GFN1-xTB (tight binding) gives Si3GeC4 in P3m1 a volume of 11.5 Å³/atom.
PET-MAD-S 1.6+D3(BJ) (machine-learned potential) predicts that AgCd₂InS₄ in I4̄2m has a volume of 24.6 Å³/atom.
GGA-PBEsol predicts that HfSi₄C₅ in R3m has a volume of 11.4 Å³/atom.
GGA-PBEsol gives In₄SnC₂Se in P6̄m2 a volume of 18.6 Å³/atom.
GGA-PBEsol gives Co₃GaAl₂In in C2/m ((001) plane strained biaxially by -1.5%) a volume of 13.5 Å³/atom.
PET-OMat-S (machine-learned potential) predicts that BaIn2Te4 in I422 has a volume of 39.3 Å³/atom.
PET-MAD-S 1.6 (machine-learned potential) gives Ruddlesden–Popper Li₂SrNb₂O₇ in I4/mmm ((001) plane strained biaxially by -0.5%) a volume of 11.7 Å³/atom. In the lab, unstrained Li2SrNb2O7 (I4/mmm) shows a volume of 11.76 Å³/atom (diffraction).
GGA-PBEsol gives Co2Pt in P-3m1 (+1% biaxial strain in the (0001) plane) a volume of 12.4 Å³/atom.
MS0 predicts that NaSrHfBiO₆ in F4̄3m has a volume of 14.0 Å³/atom.
MS-PBEl predicts that PtSbSe in Pmn2₁ has a volume of 22.3 Å³/atom.
GGA-PBEsol gives NbV₃O₈ in P2/m a volume of 10.3 Å³/atom.
GGA-PBEsol predicts that KNbO3 in Amm2 has a volume of 12.8 Å³/atom. As measured, KNbO3 (Amm2) has a volume of 12.94 Å³/atom (diffraction).
r²SCAN gives W in Pm-3n (-0.5% uniaxial strain along [110]) a volume of 16.2 Å³/atom. In the lab, unstrained W (Pm-3n) shows a volume of 16.42 Å³/atom (diffraction).
HSE06+D3 gives CHBr₃ in P6₃ (3 GPa) a volume of 20.6 Å³/atom.
HISS gives LiLuRhSb in F4̄3m a volume of 17.2 Å³/atom.
TM gives In₃Ga₂As₃Sb₂ in Imm2 a volume of 28.1 Å³/atom.
r²SCAN gives Hg₅S₃Se₂ in Cm ([010] axis strained uniaxially by +1.6%) a volume of 27.6 Å³/atom.
HSE predicts that Ge₃SeTe₂ in Pmmn ((100) plane strained biaxially by +2%) has a volume of 26.7 Å³/atom.
HSE gives Li₂MgBr₄ in Cmmm a volume of 23.8 Å³/atom.
HSE predicts that ZrTaPt₈ in Cmmm has a volume of 15.8 Å³/atom.
r2SCAN+D3(BJ) predicts that C₆H₁₀N₂O₄ in Ibam (2 GPa) has a volume of 7.3 Å³/atom. In the lab, C6H10N2O4 (Ibam) at ambient pressure shows a volume of 8.17 Å³/atom (293 K, diffraction).
r²SCAN gives strontium scandate (SrSc₂O₄) in Ama2 a volume of 17.1 Å³/atom.
r²SCAN gives Ba₂Cu₂BiAs in P6̄m2 (1.5 GPa) a volume of 27.2 Å³/atom.
r²SCAN predicts that Cs₂YScS₄ in P3̄m1 has a volume of 27.6 Å³/atom.
rMS-RPBEl predicts that Pt₇Cu in Fm3̄m (2.5 GPa) has a volume of 14.4 Å³/atom. In the lab, Pt7Cu (Fm-3m) at ambient pressure shows a volume of 14.77 Å³/atom (diffraction).
HSE06+D3(BJ) predicts that C2H8N4O3 in P21/c (at 1 GPa) has a volume of 8.1 Å³/atom. Experimentally, C2H8N4O3 (P21/c) at ambient pressure has a volume of 8.65 Å³/atom (293 K, diffraction).
GGA-PBEsol gives PbCuTiH₆ in F4̄3m a volume of 10.6 Å³/atom.
r²SCAN gives Pr₂Fe₂O₃Se₂ in I4/mmm ((001) plane strained biaxially by -3%) a volume of 16.4 Å³/atom.
PET-OMat-S (machine-learned potential) gives LuAu₂ in P6/mmm a volume of 21.0 Å³/atom.
HSE06+D3 predicts that xenon (Xe) in P6₃/mmc (1.5 GPa) has a volume of 51.5 Å³/atom.
WC gives Mg₂STe in Pmc2₁ a volume of 27.4 Å³/atom.
GGA-PBEsol predicts that IrNi6 in R-3m has a volume of 11.2 Å³/atom.